At the SevenNet-0 (machine-learned potential) level, orthorhombic Be6P2BiAs (space group Fmm2, orthorhombic) shows a ΔHf of -0.08 eV per atom. At the DFT (PBE) level, a sheet of NbWSe4 (space group Pmmn) (1 layer) (remark: doubtful: it includes the strain energy of another functional's geometry) shows a ΔHf of -0.69 eV per atom. According to MS2, trigonal SnHf2TiO8 (space group P3m1, trigonal) (remark: doubtful: it includes the strain energy of another functional's geometry) has a ΔHf of -2.81 eV per atom. According to DFT (PBEsol), monoclinic Al3InAsSb3 (space group Pm, monoclinic) has a ΔHf of -0.14 eV per atom. At the MACE-MPA-0 (machine-learned potential) level, orthorhombic SiGeO4 (space group Cmmm, orthorhombic) shows a ΔHf of -2.27 eV per atom. According to r2SCAN+D3(BJ)-ATM, orthorhombic InGaSb2 (space group Pmn21, orthorhombic) has a ΔHf of -0.20 eV per atom. At the PBE+D3(BJ) level, a 2D sheet of hexagonal MoSSe (space group P63mc, hexagonal) (1 ML) shows a ΔHf of -0.74 eV per atom. At the DFT (PBEsol) level, Na4CuPdF8 (space group P-1) shows a ΔHf of -2.14 eV per atom. At the DFT (PBE) level, monoclinic Ga3AlAs4 (space group Cm, monoclinic) shows a ΔHf of -0.38 eV per atom. At the WC level, tetragonal TiZrCN (space group P4mm, tetragonal) (remark: doubtful: it includes the strain energy of another functional's geometry) shows a ΔHf of -1.41 eV per atom. At the PBE+D3(BJ) level, alpha-SnO (space group P4/nmm) shows a ΔHf of -1.34 eV per atom. In experiments on it, the formation enthalpy is -280.7 kJ/mol (298 K). At the DFT (PBEsol) level, trigonal Zn2SeTe (space group P3m1, trigonal) shows a ΔHf of -0.49 eV per atom. According to PBE+D3(BJ), monoclinic HfZrBr4Cl4 (space group P2, monoclinic) has a ΔHf of -1.79 eV per atom. At the DFT-LDA level, monoclinic Mn2Fe3Pt3Ni4 (space group Pm, monoclinic) (remark: doubtful: it includes the strain energy of another functional's geometry) shows a ΔHf of -0.03 eV per atom. According to PET-OMat-S (machine-learned potential), cubic MgZr3 (space group Pm-3m, cubic) has a ΔHf of 0.02 eV per atom. At the DFT (PBE) level, tetragonal MnNiAl2 (space group P4/mmm, tetragonal) shows a ΔHf of -0.47 eV per atom. At the DFT-LDA level, a 2D sheet of rhombohedral As2Se3 (space group R-3m, rhombohedral) (1 ML) shows a ΔHf of -0.10 eV per atom. According to DFT (PBE), orthorhombic Sc2PBr2Cl (space group Pmmm, orthorhombic) has a ΔHf of -1.42 eV per atom. According to DFT (PBEsol), monoclinic Sn3Si4Ge (space group Cm, monoclinic) (remark: doubtful: it includes the strain energy of another functional's geometry) has a ΔHf of 0.18 eV per atom. According to SCAN, β-Si3N4 (remark: doubtful: it includes the strain energy of another functional's geometry) has a ΔHf of -1.33 eV per atom. In experiments on it, the formation enthalpy is -828 kJ/mol, or -1.226 eV/atom (powder, 298.15 K, fluorine combustion calorimetry). At the MACE-MPA-0 (machine-learned potential) level, a 2D sheet of PdTa2TeS2Se3 shows a ΔHf of -0.69 eV per atom. According to DFT-LDA, a 2D sheet of rhombohedral InSbSeTe2 (space group R3m, rhombohedral) (1 ML) (remark: doubtful: it includes the strain energy of another functional's geometry) has a ΔHf of -0.18 eV per atom. At the PET-OMat-S+D3(BJ) (machine-learned potential) level, a sheet of gamma-GaSe (space group R3m) (1 layer) shows a ΔHf of -0.50 eV per atom. At the DFT (PBEsol) level, trigonal NiCuAl (space group P3m1, trigonal) shows a ΔHf of -0.14 eV per atom.